Computed values

PBEsol run on rhombohedral Pb5S3SeTe in R3m, (11-20) surface plane, film thickness 6.4 Å finished: VBM depth below vacuum = 4.55 eV
LAK run on orthorhombic sodium nitrite in Imm2 (remark: doubtful: it includes the strain energy of another functional's geometry) finished: formation energy per atom = -0.99 eV/atom; vs lab value: formation enthalpy -0.93 eV/atom (rhombic, 298 K)
MACE-MPA-0+D3(BJ) (machine-learned potential) run on tetragonal Hg2STe in P-4m2, P replacing S, 1-in-8 doping, with -0.5% equibiaxial strain parallel to (001) finished: substitutional energy = 0.97 eV
r²SCAN run on orthorhombic Ti6CN5 in Cmmm finished: formation energy per atom = -1.82 eV/atom
PBE+D3 run on SnSi3C4 in P3m1, In substituting for Sn, 1 in 4 finished: computed largest spacing between adjacent energy levels near the Fermi level = 0.865 eV, computed occupied-unoccupied gap = 0.000 eV
r²SCAN run on tungsten finished: lattice parameter a = 3.168 Å; vs lab value: a = 3.16 Å (bcc, pyrolytic deposit)
PBE+D3(BJ) run on 1T-platinum diselenide in P-3m1, two-dimensional (2D) nanosheet, 1 monolayer finished: energy of cleavage = 0.66 J/m²
r²SCAN run on tetragonal digallium pentatelluride in I4/m, neutral missing Te atom (3-fold site), 28-atom supercell finished: average displacement of first-nearest-neighbor atoms away from the defect site = -0.331 Å, largest host-atom relaxation distance = 0.422 Å
r²SCAN run on monoclinic Sc2In2AlN5 in C2/m finished: electron band mass = 0.55 mₑ
SevenNet-l3i5 (machine-learned potential) run on Si3GeSn2 in P3m1, (11-20) surface, 4.2 Å film, hydrogen-capped finished: surface formation energy with respect to the bulk and H2 molecules = 0.370 J/m²
PBEsol run on Ti2WAl9 in P4/mmm finished: DOS within ~0.4 eV of E_F = 0.598 states/eV per atom
r²SCAN run on Si2GeN4 in P21/m, neutral O interstitial, 28-atom cell, from the pure elements (remark: doubtful: it includes the strain energy of another functional's geometry) finished: defect formation energy = 1.48 eV
PBE run on antifluorite rubidium sulfide in Fm-3m, (111) surface plane, film thickness 13.6 Å finished: VBM depth below vacuum = 2.88 eV
r²SCAN run on orthorhombic calcium iridate in Cmcm finished: DOS within ~0.4 eV of E_F = 0.308 states/eV per atom, spin polarization near the Fermi level = -43.31 %, maximum atom-resolved spin moment = 0.447 Bohr magnetons
r2SCAN+rVV10 run on hexagonal boron nitride in P-6m2 (remark: doubtful: it includes the strain energy of another functional's geometry) finished: formation energy per atom = -1.45 eV/atom; vs lab value: BN (hexagonal, P63/mmc): formation enthalpy -1.318 eV/atom (298 K)
PBE run on monoclinic Nb2W2Mo in C2/m, (100) surface plane, film thickness 19.4 Å finished: DOS within ~0.2 eV of E_F = 0.576 states/eV per atom
optB88-vdW run on CuZnSe2 in R3m finished: DOS within ~0.4 eV of E_F = 0.525 states/eV per atom
r²SCAN run on monoclinic OsFeNi6 in C2/m, neutral missing Ni atom (next to 2 Fe, 8 Ni and 2 Os), 32-atom supercell finished: DOS within ~0.4 eV of E_F = 0.966 states/eV per atom, spin polarization near the Fermi level = -26.74 %, total spin moment m_s of the cell = 29.79 Bohr magnetons, maximum atom-resolved spin moment = 3.272 Bohr magnetons
PBEsol run on trigonal NiCuAl3 in P3m1 finished: incompressibility = 129 GPa
MACE-MPA-0+D3(BJ) (machine-learned potential) run on monoclinic KH2N finished: formation energy per atom = -0.53 eV/atom; vs lab value: formation enthalpy -128.9 kJ/mol (single crystal, 298 K)
HSE06@PBE run on InTe in P63/mmc, sheet, 3 layers finished: computed energy band gap = 1.11 eV; vs lab value: InTe (P63/mmc): band gap 1.8 eV (film, 2 layers, scanning tunnelling spectroscopy)
PBEsol run on tetragonal Co3NiSi8 in I4/mmm, Ge replacing Si, dopant: Ge, 6.25% finished: lattice parameter a = 5.337 Å, lattice parameter c = 10.68 Å, mean dopant-site bond length (CN = 4) = 2.344 Å, lattice volume change on a per-atom basis = 0.927 %
r²SCAN run on monoclinic Ga4AlSb5 in Cm, neutral missing Sb atom (site 3 of 5), 30-atom supercell finished: computed occupied-unoccupied gap = 0.000 eV
PET-OMAD-S (machine-learned potential) run on orthorhombic perovskite scandium aluminate, (001) surface plane, film thickness 9.9 Å finished: γ_surf = 1.81 J/m²